First-principles data

orthorhombic ordered Hg₀.₂₅Mg₀.₇₅Te (Amm2, orthorhombic), uniaxial [001] strain of -1%; PBEsol (remark: without LO-TO splitting); top zone-centre optical mode 275 cm⁻¹
trigonal ordered Ba₀.₅Ca₀.₅CuZn (P3̄m1, trigonal); r²SCAN; density of electronic states g(E) within roughly 0.2 eV on either side of the Fermi level 0.592 states/eV per atom
tetragonal Ga₂MgN₄Si (I4̄2m, tetragonal), at 3 gigapascals; LDA; volume 10.8 Å^3/atom
AgBF4 (Cmcm); PBEsol; θ_D^el 182.8 K
tetragonal AgCo₂Ni₃ (P4/mmm, tetragonal); r²SCAN; volume 11.8 Å^3/atom
rhombohedral C₂MoTa (R3m, rhombohedral); BEEF-vdW (remark: doubtful: it includes the strain energy of another functional's geometry); ΔE_f -0.28 eV per atom
hexagonal Co₂In₃Ta₃ (P6̄2m, hexagonal); MACE-MPA-0 (machine-learned potential); ΔE_f 0.01 eV per atom
tetragonal Ca₂OTe (I4̄2d, tetragonal); r²SCAN; D_calc 3.797 g/cm^3; average distance from each atom to its closest neighbor 2.478 angstrom; cell length a 6.922 angstrom; unit-cell edge length c 8.168 angstrom; ⟨d⟩ from the Ca site to its 2 NNs 2.246 angstrom
wolframite-type MoNiO₄, uniaxial [100] strain of -1.2%; r²SCAN (remark: not the ground state); magnetic moment 0.33 Bohr magnetons per atom
monoclinic CuHgInTe₃ (Cm, monoclinic); r²SCAN; ΔE_f -0.31 eV per atom
tetragonal CuNi₂Sn (I4/mmm, tetragonal), -2% biaxial strain parallel to (001); PBEsol; volume 12.6 Å^3/atom [experimental value: unstrained CuNi2Sn (Fm-3m): volume 13.05 Å³/atom (diffraction)]
Mg3Sc4Zr (P4/mmm); r²SCAN; volume 23.6 Å^3/atom